VS (space group P1)
functional: r2SCAN meta-GGA
volume: 16.2 Å³ per atom
experimental value: VS (P63/mmc): volume 14.21 Å³/atom (diffraction)

GeSiTe$_{2}$ (space group #160)
functional: r2SCAN meta-GGA
volume: 26.8 Å³ per atom

RaZn3O4 (space group P2/c)
functional: r²SCAN+rVV10
volume: 15.3 Å³ per atom

ThCeN$_{2}$ (space group #166)
functional: r2SCAN meta-GGA
volume: 17.0 Å³ per atom

Ca3MgSe4 (space group Cmmm)
functional: r²SCAN+rVV10
volume: 24.4 Å³ per atom

SnPdTa$_{6}$ (space group #51)
functional: r2SCAN meta-GGA
volume: 18.1 Å³ per atom

ZrIrSi (space group Pnma)
functional: GGA-PBEsol
volume: 15.8 Å³ per atom

Au$_{2}$Pt$_{2}$IrRu$_{2}$ (space group #62)
functional: r2SCAN meta-GGA
volume: 15.2 Å³ per atom

Al$_{2}$Cu$_{2}$Sr$_{3}$O$_{5}$Se$_{2}$ (space group #139)
functional: r2SCAN meta-GGA
volume: 14.4 Å³ per atom

Ce$_{2}$SrO$_{4}$ (space group #63)
functional: r2SCAN meta-GGA
volume: 16.7 Å³ per atom

Nb$_{3}$Te$_{4}$Se$_{2}$ (space group #12)
functional: rev-vdW-DF2
volume: 25.0 Å³ per atom

InMg$_{2}$LiO$_{4}$ (space group #139)
functional: r²SCAN+rVV10
volume: 9.9 Å³ per atom

Hf$_{12}$Si$_{13}$ (space group #10)
functional: r2SCAN meta-GGA
volume: 17.1 Å³ per atom

Bi$_{4}$GeS$_{7}$ (space group #164)
functional: HSE06+D3
volume: 23.8 Å³ per atom

GaZn$_{8}$Pd$_{24}$La$_{12}$ (space group #221)
functional: r2SCAN meta-GGA
volume: 20.3 Å³ per atom

Ti3P-type Ta$_{3}$Ge
functional: r²SCAN+rVV10
volume: 17.1 Å³ per atom

PbIr$_{8}$ThSr$_{2}$Ge$_{6}$Si$_{2}$ (space group #99)
functional: r2SCAN meta-GGA
volume: 18.5 Å³ per atom

ZrLaN$_{2}$ (space group #166)
functional: r²SCAN+rVV10
volume: 14.5 Å³ per atom

Al$_{5}$Sc$_{4}$YLa$_{5}$SiO$_{23}$N (space group #5)
functional: HSE06 hybrid DFT
volume: 12.6 Å³ per atom

tantalum nitride (space group #38)
functional: r2SCAN meta-GGA
volume: 11.2 Å³ per atom
experimental value: TaN (P6/mmm): volume 11.31 Å³/atom (diffraction)

Y$_{3}$Si$_{2}$ (space group #127)
functional: r2SCAN meta-GGA
volume: 23.9 Å³ per atom

Co7Al3 (space group C2/m)
functional: r2SCAN meta-GGA
volume: 11.4 Å³ per atom

Cs$_{6}$Sb$_{2}$Se$_{7}$ (space group #11)
functional: HSE06+D3
volume: 39.1 Å³ per atom

Li$_{2}$Cs$_{2}$SeS (space group #12)
functional: HSE06 hybrid DFT
volume: 30.7 Å³ per atom